formula	symmetry	case	theory	remark	result	experiment
NbTaC2	R-3m	-	WC	-	calculated band-gap energy 0.00 eV	-
antiperovskite SnCo3C	Pm-3m	(001) plane strained biaxially by -2.4%	WC	-	cell volume per atom 10.8 Å^3/atom	-
Mn2As	P4/nmm	spins ferromagnetic	PBEsol	-	average DOS within approximately ±0.2 eV of the Fermi level 0.624 states/eV per atom; near-EF spin polarization -27.23 %; largest local spin magnetic moment μ_spin 2.821 μ_B	Mn2As (tetragonal, P4/nmm): ordered moment = 3.7 μB (powder, for Mn, Mn(I) site, neutron diffraction)
CdI2-type SnSe2	-	-	LDA	without LO-TO splitting	highest Γ-point phonon frequency 240 cm-1	-
Zn5S2Se2Te	I-4m2	-	PET-MAD-S 1.6 (machine-learned potential)	-	second-order elastic constant C44 41.39 GPa; νH 0.290; speed of sound (longitudinal, polycrystalline) 4.558 km/s; isotropic aggregate VS 2.479 km/s; Debye temperature from elastic constants 291.8 K	-
TiSnTe4	P-3m1	-	LDA (VWN)	-	average DOS within approximately ±0.2 eV of the Fermi level 0.559 states/eV per atom	-
TaWN2	Cm	on the lattice of TaNbN2	PBE	-	average DOS within approximately ±0.2 eV of the Fermi level 0.502 states/eV per atom	-
magnesioferrite (Fe2MgO4)	-	-	PBEsol	not the ground state	average DOS within approximately ±0.4 eV of the Fermi level 0.815 states/eV per atom; near-EF spin polarization -3.93 %; largest local spin magnetic moment μ_spin 3.621 μ_B	ordered moment = 3.89 μB (spinel, for Fe, Fe3+ on tetrahedral A site, 14 mol% Mg on A sites, neutron diffraction)
In3N2Sb	I-4m2	-	PBEsol	-	E_f 0.19 eV per atom	-
W3Mo5N8	P-6m2	-0.75% uniaxial strain along [0001]	r²SCAN	-	cell volume per atom 10.0 Å^3/atom	-
CaCu5-type Co5La	-	ε_[1-100] = +0.5%, uniaxial	PBEsol	-	cell parameter a 4.961 Å; lattice parameter c 3.932 Å; ρ_calc 8.626 g/cm³; average distance from each atom to its closest neighbor 2.500 Å; d_min(Co–first shell) 2.426 Å; d_max from Co to its first coordination shell 2.480 Å	unstrained Co5La (CaCu5 type, P6/mmm): a = 5.105, c = 3.996 Å, density = 8.05 g/cm³
TaAlPb2O6	P4/mmm	-	r²SCAN	-	mh* (harmonic average over directions) 0.503 m0; GH 118.0 GPa; Hill-averaged Young's modulus 295.5 GPa; second-order elastic constant C11 377.2 GPa; second-order elastic constant C12 116.3 GPa	-
TlAs	Pm-3m	-	PBEsol	-	calculated band-gap energy 0.00 eV	-
Co2IrTi	P4/mmm	(110) plane strained biaxially by -1%	r²SCAN	-	cell volume per atom 12.1 Å^3/atom	-
CuAu-I ordered InGaAs2	-	+1% equibiaxial strain in (001), other strain components zero	PET-OMat-S (machine-learned potential)	-	strain energy 1.918 meV atom⁻¹; mean in-plane normal stress in the tension-positive convention 1.141 GPa	-
GaLaSrO4	I4mm	(110) plane strained biaxially by -0.75%	vdW-DF-cx	-	cell volume per atom 13.2 Å^3/atom	-
nitratine (NaNO3)	R-3c	+2.4% biaxial strain in the (0001) plane	PBEsol	-	perpendicular strain ε⊥ along the (0001) normal -2.623 %	-
Cu3Pt3Si2	Pmmm	-	PBE	-	average DOS within approximately ±0.2 eV of the Fermi level 0.483 states/eV per atom	-
Au2TiCO	Amm2	-	PBEsol	doubtful	average DOS within approximately ±0.2 eV of the Fermi level 0.508 states/eV per atom	-
Mo2S3Se	P3m1	-	PBEsol	-	calculated band-gap energy 0.64 eV	Mo2S3Se (alloy, P63/mmc): optical gap = 1.79 eV (1 layer, photoluminescence)
Nb3TaP4	C2	+3% equibiaxial strain in (001), other strain components zero	r²SCAN+D3(BJ)-ATM	-	calculated band-gap energy 0.00 eV	-
AlMn3	I4/mmm	lattice parameters set to Mn3Ga values	PBE	-	calculated band-gap energy 0.00 eV	-
AlInCdO4	R3m	-	PBE	doubtful	mh* (harmonic average over directions) 2.888 m0	-
MoTe2	-	freestanding sheet, in-plane εxx = εyy = +0.5%	MACE-MPA-0 (machine-learned potential)	-	strain energy 0.721 meV atom⁻¹; average in-plane stress (tensile positive) 0.636 N/m	-